First-principles data

HSE06 hybrid DFT predicts that perovskite neodymium scandate has a static permittivity of 23.3. Experimentally, it has a static permittivity of 24.6 (capacitance at room temperature).
r2SCAN+D4 predicts that chalcopyrite cadmium silicon phosphide has an isotropic shear modulus of 42.7 GPa, an isotropic Young's modulus of 110 GPa, an isotropic Poisson's ratio of 0.286, an elastic constant C11 of 130 GPa, an elastic constant C12 of 61.1 GPa and an elastic constant C13 of 69.2 GPa.
G₀W₀@PBE predicts that cotunnite-type tin(II) chloride (r2SCAN+rVV10 optimized structure) has a computed band gap of 4.53 eV. Measurements on SnCl2 (Pnma) find a band gap of 3.9 eV (300 K, diffuse reflectance).
BEEF-vdW predicts that HfGeO4 (space group I41/a) has a computed least direct gap of 4.15 eV.